crystal; symmetry; case; theory; remark; result; expt.
Ti4Co7Ge3Si3; R3m; -1% biaxial strain in the (0001) plane; PET-OMat-S (machine-learned potential); -; "strain energy per atom 3.051 meV per atom; average of the two in-plane principal stresses (tension taken as positive) -3.897 GPa"; -
GaInAsSb; Pmm2; -2.4% strain applied along the [100] axis; DFT (LDA); -; mean atomic volume 27.7 A^3/atom; -
TiLiO₂; R3m; -; DFT-r2SCAN; -; "density of states within about 0.2 eV of the Fermi energy 0.395 states/eV per atom; average Fermi velocity 3.843 10⁵ m/s"; -
Ca7La; P-6m2; -3% biaxial strain in the (0001) plane; DFT-r2SCAN; -; "density of states within about 0.2 eV of the Fermi energy 1.356 states/eV per atom; strain energy per atom 12.21 meV per atom; average of the two in-plane principal stresses (tension taken as positive) -1.577 GPa"; -
metallic silver; R3̄m; +3% strain applied along the [11̄00] axis; rSCAN; -; "density of states within about 0.2 eV of the Fermi energy 0.269 states/eV per atom; average Fermi velocity 13.89 10⁵ m/s"; -
HfSe2; Pa-3; -; DFT-HSE06; doubtful: the step to a band edge, which was taken from another method's bands, may not hold here; calculated minimum direct band gap 0.801 eV; HfSe2 (1T, P-3m1): smallest direct gap = 2.02 eV (reflectivity)
Ta3NbAl8; P3m1; -; DFT-PBEsol; -; "ρ_calc 7.623 g/cm^3; mean nearest-neighbour distance 2.647 Å; a 5.086 Å; cell length c 8.280 Å; average distance from the Al site to its 6 nearest neighbors 2.552 Å"; -
NbSi₄C₅; I4̄m2; -0.5% strain applied along the [001] axis; GFN1-xTB (tight binding); -; "density of states within about 0.2 eV of the Fermi energy 0.463 states/eV per atom; strain energy per atom 0.230 meV per atom; uniaxial stress (tension positive) -0.975 GPa"; -
AlGaZn₃O₆; R3m; -; DFT-PBE; -; CBM effective mass 0.24 m0; -
ordered In₀.₅Ga₀.₅P; P3m1; -; PBE0; -; calculated energy gap 2.16 eV; In0.5Ga0.5P (phase not stated): band gap = 1.8 eV
Nb₅HfC₃Ge₃; P3m1; -; DFT-r2SCAN; -; density of states within about 0.4 eV of the Fermi energy 0.646 states/eV per atom; -
manganese aluminum; P4/mmm; -; DFT-PBEsol; -; net magnetization 1.12 μB/atom; -
SrBeTiPb2; P4/nmm; -0.75% biaxial strain in the (001) plane; DFT-PBE; doubtful; net magnetization 0.28 μB/atom; -
NbVO5; Pmn21; -3% uniaxial strain along [010], other dimensions held; DFT-r2SCAN; -; "mean nearest-neighbour distance 1.769 Å; shortest Nb–X distance (X in the first shell) 1.787 Å; longest Nb–neighbour distance in the first coordination sphere 1.939 Å"; -
SbAsSe2Te; -; sheet; DFT-HSE06; -; calculated energy gap 1.08 eV; -
AlGaO₃; Cm; -; DFT-PBEsol; -; "shortest Ga–X distance (X in the first shell) 1.822 Å; longest Ga–neighbour distance in the first coordination sphere 2.046 Å"; -
ordered Sn₀.₂₅Si₀.₂₅Ge₀.₅; P3m1; +2.4% strain applied along the [112̄0] axis; DFT-r2SCAN; -; frequency of the lowest Γ-point optical mode (negative values denote imaginary frequencies) 44.12 cm-1; -
CdI2-type manganese diiodide; -; under 2 GPa pressure; DFT-r2SCAN; not the ground state; net magnetization 1.67 μB/atom; -
Zn₃HgCd₂Te₆; P3m1; -; DFT-PBEsol; -; "ρ_calc 6.171 g/cm^3; mean nearest-neighbour distance 2.699 Å; a 4.428 Å; cell length c 21.98 Å; average distance from the Te site to its 4 nearest neighbors 2.726 Å"; -
h-MgO; P63/mmc; -; DFT-r2SCAN; without LO-TO splitting; maximum zone-center phonon frequency (no LO-TO splitting) 554 cm-1; MgO (rocksalt, Fm-3m): highest zone-centre phonon = 396 cm⁻¹ (single crystal, 300 K, infrared spectroscopic ellipsometry)
NbTaS₅; Cmcm; -; DFT-PBE; -; "ρ_calc 2.988 g/cm^3; mean nearest-neighbour distance 2.331 Å; a 9.195 Å; unit-cell edge length b 11.41 Å; cell length c 9.195 Å; average distance from the S site to its 2 nearest neighbors 2.351 Å"; -
MnCoNi; P3m1; -3% biaxial strain in the (0001) plane; DFT-PBEsol; -; mean atomic volume 9.7 A^3/atom; -
lithium metaniobate; C2/m; +1% strain applied along the [010] axis; r2SCAN+rVV10; -; "directionally averaged hole effective mass (harmonic mean) 1.462 m0; strain energy per atom 0.596 meV per atom; uniaxial stress (tension positive) 1.641 GPa"; -
Pt3IrGeSi3; Pm; -; MACE-MPA-0 (machine-learned potential); -; B0 196 GPa; -